| formula | space group | system | method | result | experiment |
|---|---|---|---|---|---|
| WO2 | - | sheet | HSE06@PBE | calculated minimum direct band gap 2.700 eV | - |
| rutile cobalt difluoride | - | in the MnF2 lattice | HSE06 | calculated minimum direct band gap 5.158 eV; largest local magnetic moment (spin contribution) 2.693 μB | unstrained CoF2 (rutile, P42/mnm): ordered moment 2.57 μB (powder, for Co, neutron diffraction) |
| GaAl3O6 | Cm | +1.6% uniaxial strain along [001], other dimensions held | HSE06@PBE | calculated minimum direct band gap 5.825 eV | GaAl3O6 (alloy, R-3c): band gap 7.88 eV (film, XPS energy-loss onset) |
| LiF | Fm-3m | +0.5% biaxial strain in the (001) plane | RPBE+D3 | calculated minimum direct band gap 8.985 eV | unstrained LiF (Fm-3m): band gap 14.0 eV (approximate value) |
| cubic caesium hexafluorosilicate | Fm-3m, #225 | at p = 5 GPa | PBE | calculated minimum direct band gap 8.204 eV | - |
| trigonal MgZn2O3 | P3m1, #156 | ε_[1-100] = -3%, uniaxial | HSE06@PBE | calculated minimum direct band gap 3.030 eV | MgZn2O3 (alloy, P63mc): band gap 3.99 eV (film, optical transmission) |
| tetragonal ordered RbCaAs0.5Sb0.5 | P4mm, #99 | (001) plane strained biaxially by +1.5% | r2SCAN | calculated minimum direct band gap 2.047 eV | - |
| orthorhombic ordered Ga0.5Al0.5N | Pmn2_1, #31 | - | PBE | calculated minimum direct band gap 2.740 eV | - |
| K3HI2 | P4/mmm | on the lattice of Rb3HI2 | GW (G0W0@PBE) | calculated minimum direct band gap 5.630 eV | - |
| tungsten disulphide | - | isolated sheet | HSE06@PBE | calculated minimum direct band gap 2.539 eV | - |
| trigonal HgCd2Te3 | P3m1, #156 | - | LAK | calculated minimum direct band gap 0.284 eV | - |
| orthorhombic Al7PAs6 | Imm2, #44 | (001) plane strained biaxially by +1% | LDA | calculated minimum direct band gap 1.340 eV | - |